Calculations on orthorhombic copper silver sulfide (AgCuS) (Cmcm, #63) (-1.2% biaxial strain parallel to (010)) with DFT (LDA) (remark: doubtful: it relaxed to a cell whose proportions differ from the given one's by over 8%) yield a V/N of 16.1 Å3/atom. Measurements on unstrained AgCuS (Cmcm) find a volume of 18.00 Å³/atom (diffraction).
With DFT-PBEsol, we obtain for InBSb2 (P3m1) a V/N of 25.3 Å3/atom.
With MACE-MPA-0 (machine-learned potential), we obtain for Cd6S5Se (P3m1) (+0.8% biaxial strain in the (10-10) plane) a V/N of 27.1 Å3/atom.
With DFT-PBEsol, we obtain for beta′-molybdic oxide (P2₁/c, #14) (+0.5% biaxial strain parallel to (001)) a V/N of 13.7 Å3/atom. Measurements on unstrained MoO3 (P21/c) find a volume of 13.18 Å³/atom (diffraction).
With GFN1-xTB (tight binding), we obtain for SnSi4 (R3m) (+1.2% biaxial strain in the (0001) plane) a V/N of 24.1 Å3/atom.
With DFT-PBE, we obtain for orthorhombic PtPdSi₂ (Pmn2₁, #31) (+2.4% uniaxial deformation along [100]) a V/N of 15.3 Å3/atom.
Calculations on Ge2ZrHfO6 (Pmm2) with DFT-PBEsol yield a V/N of 13.6 Å3/atom.
Calculations on BaCaSn2O6 (Imm2) with MACE-MPA-0 (machine-learned potential) yield a V/N of 13.9 Å3/atom.